monoclinic AlAs5Ga2In2 (space group Cm, #8)
functional: B3LYP
calculated E_gap: 1.07 eV

(10-10) trigonal AlGa5N6 surface (space group P31m, #157), 9.5-Å-thick slab
functional: HSE06@PBE
calculated E_gap: 3.27 eV

YInN2 (space group I41/amd), (001) surface, 4.6 Å film
functional: LAK
remark: doubtful: so small a gap may close between the k-points
calculated E_gap: 0.05 eV

tetragonal InN2P2Y3 (space group P4/mmm, #123)
functional: r²SCAN
calculated E_gap: 0.00 eV

InGaNAs (space group P3m1)
functional: optB86b-vdW
calculated E_gap: 0.00 eV

AgHf2N3 (space group R-3m), (11-20) surface, 9.8 Å film
functional: GGA-PBEsol
calculated E_gap: 1.70 eV

monoclinic AlAs3Ga3InP2 (space group Cm, #8)
functional: r2SCAN+D3(BJ)
calculated E_gap: 1.44 eV

(1 1 0) chalcopyrite AgAlS2 surface, 4.0-Å-thick slab
functional: HSE
calculated E_gap: 3.79 eV
measured: bulk AgAlS2 (I-42d): band gap = 3.13 eV (single crystal, room-temperature gap)

(11-20) rhombohedral AsGaInP surface (space group R3m, #160), 6.2-Å-thick slab
functional: GGA-PBE
calculated E_gap: 0.56 eV

Mg2PBr (space group R3m), (11-20) surface, 8.5 Å film
functional: HSE06@PBE
calculated E_gap: 1.94 eV

skippenite (Bi2Se2Te) (space group R-3m, #166), isolated sheet, 1L
functional: LDA
calculated E_gap: 0.97 eV
measured: bulk Bi2Se2Te (alloy, R-3m): band gap = 0.25 eV (ARPES at 10-80 K)

(1 1 0) tetragonal BrCs2I surface (space group P4/mmm, #123), 12.4-Å-thick slab
functional: HSE06@PBE
calculated E_gap: 4.58 eV

TiMoP2 (space group Imm2), (010) surface, 4.9 Å film
functional: GGA-PBEsol
calculated E_gap: 0.00 eV

orthorhombic GaS4V (space group Cmcm, #63)
functional: optB88-vdW
calculated E_gap: 0.41 eV

(1 0 0) tetragonal Cd3SSe2 surface (space group I-4m2, #119), 4.3-Å-thick slab
functional: GGA-PBE
calculated E_gap: 1.89 eV

AlGa5SeTe5, isolated sheet
functional: HSE
calculated E_gap: 2.11 eV

Ge5Si (space group Imm2), (100) surface, 4.0 Å film, hydrogen-capped
functional: GGA-PBE
calculated E_gap: 1.88 eV

rhombohedral GaInSe2 (space group R3m, #160), isolated sheet, 3-layer slab
functional: r²SCAN
calculated E_gap: 1.05 eV

monoclinic AlAs2Ga (space group Cm, #8)
functional: HSE06@PBE
calculated E_gap: 1.89 eV

PtS2, isolated sheet
functional: rSCAN
calculated E_gap: 1.98 eV

MgZnO2, (110) film, about 8 Å thick ({100} on the underlying cubic axes), with Fe for the outermost Zn
functional: GGA-PBEsol
calculated E_gap: 0.00 eV

orthorhombic Sb2Se3 (space group Pnma, #62), isolated sheet, 2-layer slab
functional: HSE06@PBE
calculated E_gap: 1.25 eV
measured: bulk Sb2Se3 (orthorhombic, Pnma): band gap = 1.2 eV (0 K, approximate)

rhombohedral CdMg2O3 (space group R3, #146)
functional: HSE06@PBE
calculated E_gap: 3.05 eV

Sn2SiGeO8 (space group Immm)
functional: GGA-PBEsol
calculated E_gap: 1.42 eV